Compound & Symmetry & Functional & Remark & Result & lab value \\
\hline
alpha-ZnP$_2$ & P4$_3$2$_1$2, #96 & GW (G0W0@r²SCAN) & - & theoretical band gap 2.3 eV & band gap 2.22 eV (4.2 K, indirect absorption edge) \\
Sc$_2$AuAl$_3$ & Pmm2, #25 & r2SCAN & - & electronic density of states at the Fermi level N(E$_F$) 0.56 per eV per atom & - \\
Mo$_2$Rh$_3$Pt$_3$ & P$\bar{6}$m2, #187 & r2SCAN & - & unscreened plasma frequency 3.56 eV; RMS Fermi velocity 2.39 ×10⁵ m/s; product of electrical resistivity ρ and carrier mean free path λ 11.2 ×10⁻¹⁶ Ω m²; lowest plasma frequency ω$_p$ 3.24 eV; largest principal value of ω$_p$ 3.71 eV; ρλ along the most favorable axis 11.0 ×10⁻¹⁶ Ω m² & - \\
Sc$_2$AsS & R$\bar{3}$m, #166 & r2SCAN & metallic, and in good metals electrons carry most of the heat & Wiedemann–Franz estimate of κ$_e$ at room temperature 39 W/m·K; B/G ratio 1.46; P-wave velocity V$_P$ 6.56 km s⁻¹; speed of sound (transverse waves) 3.93 km s⁻¹; average speed of sound 4.34 km s⁻¹; θ$_D$ 484 K; minimum lattice thermal conductivity 1.1 W/m·K & - \\
MgGa$_4$Al$_4$ & I4/mmm, #139 & r2SCAN & - & volume per atom 17 Å^3/atom & - \\
BaAg$_2$Ga$_2$ & I4/mmm, #139 & r2SCAN & - & bulk modulus B 56 GPa & - \\
NaMgCuH4 & P21/m & r2SCAN & - & hole effective mass along the b axis 0.88 m₀; m* of holes at 3° from the a-axis 1.3 m₀; effective hole mass along a direction tilted 3° from the normal to the a–b plane 2.0 m₀ & - \\
Ce2NpO6 & P-3m1 & r²SCAN+U & - & E$_{VBM}$ − E$_{VBM}$(opposite spin) 1.45 eV; E$_{CBM}$(opposite spin) − E$_{CBM}$ 0.04 eV & - \\
PbCe2Si2S8 & Cc & r2SCAN & - & magnitude of the Ce spin magnetic moment with spin-orbit coupling 0.98 Bohr magnetons & - \\
Fr$_2$LiCmBr$_6$ & Fm$\bar{3}$m, #225 & r²SCAN+rVV10 shifted to the HSE06 gap & - & direct optical absorption onset E$_{onset}$ at 10 μm⁻¹ 6.23 eV; direct-transition absorption coefficient α(589 nm) 0.00 per μm; limiting efficiency of a 0.5-micrometre-thick solar cell based on the direct absorption spectrum 0.0 % & - \\
C$_9$H$_7$ClF$_3$NO$_4$S & P$\bar{1}$, #2 & r²SCAN+rVV10 & - & C–Cl nearest-neighbor distance 1.74 Å & - \\
ordered Ta$_{2.5}$Nb$_{2.5}$Mo & C2/m, #12 & r2SCAN & - & unscreened Drude plasma energy 6.22 eV; smallest eigenvalue of the unscreened plasma frequency tensor 6.15 eV; lowest plasmon energy 14.09 eV; Q$_{LSP}$ (−ε′/ε″) at 633 nm 0.14; α$_s$ (opaque sample) 32 %; light transmittance τ$_v$ of a 10 nm layer 24 % & - \\
C$_{18}$H$_{14}$F$_2$N$_2$Si & P$\bar{1}$, #2 & r²SCAN+rVV10 & - & effective hole mass along a direction tilted 17° from the normal to the a–b plane 8.9 m₀; hole effective mass m$_h$* at 15° to the [110] axis 19 m₀; hole effective mass m$_h$* at 20° to the [1$\bar{1}$0] axis 36 m₀ & - \\
Ag$_2$GeTe$_4$ & I$\bar{4}$2m, #121 & r²SCAN+rVV10 & - & ε″ (interband, 3 eV) 5.1; ε″ (interband, 5 eV) 9.5 & - \\
Cs$_4$LaNp$_3$O$_{12}$ & I4/mmm, #139 & r²SCAN+U & - & Np–O nearest-neighbor distance 1.94 Å; La–O nearest-neighbor distance 2.42 Å; Cs–O nearest-neighbor distance 3.13 Å & - \\
BaNiFeF$_7$ & Cc, #9 & r²SCAN+U & - & C44 44.3 GPa; C55 31.6 GPa; C66 27.2 GPa; C15 2.1 GPa; C25 -0.2 GPa; C35 3.7 GPa & - \\
BaHfSe$_3$ & P$\bar{1}$, #2 & r²SCAN+rVV10 & - & Hf–Se nearest-neighbor distance 2.66 Å; Ba–Se nearest-neighbor distance 3.27 Å & - \\
FeAu$_4$ & I4/mmm, #139 & r2SCAN & - & rigidity modulus 27.3 GPa; elastic modulus 77.3 GPa; Poisson's ratio (μ) 0.42; volumetric mass density 16.9 g/cm3; bulk modulus 152 GPa; universal elastic anisotropy index 0.49 & - \\
La$_6$CTe$_5$ & C2/m, #12 & r²SCAN+rVV10 & - & rigidity modulus 30.4 GPa; elastic modulus 78.1 GPa; Poisson's ratio (μ) 0.28; volumetric mass density 6.50 g/cm3; bulk modulus 60.4 GPa; universal elastic anisotropy index 1.8 & - \\
TbAsS & Pnma, #62 & r2SCAN & - & average volume of terbium atoms by Bader partitioning 15.7 Å^3; average volume of arsenic atoms by Bader partitioning 22.4 Å^3; average volume of sulfur atoms by Bader partitioning 24.7 Å^3 & - \\
Na$_2$PuF$_8$ & I4/mmm, #139 & r2SCAN & - & magnetic moment per atom 0.2 μB per atom & - \\
C$_{15}$H$_{13}$BrN$_2$ & P$\bar{1}$, #2 & r²SCAN+rVV10 & - & theoretical direct band gap 3.27 eV & - \\
Ni2CoV3(PO4)6 & P1 & r²SCAN+U & - & C45 -5.3 GPa; C46 0.0 GPa; C56 4.5 GPa & - \\
Ca$_2$Ag$_5$Al$_4$ & Fmmm, #69 & r2SCAN & - & electronic density of states at the Fermi level N(E$_F$) 0.39 per eV per atom & - \\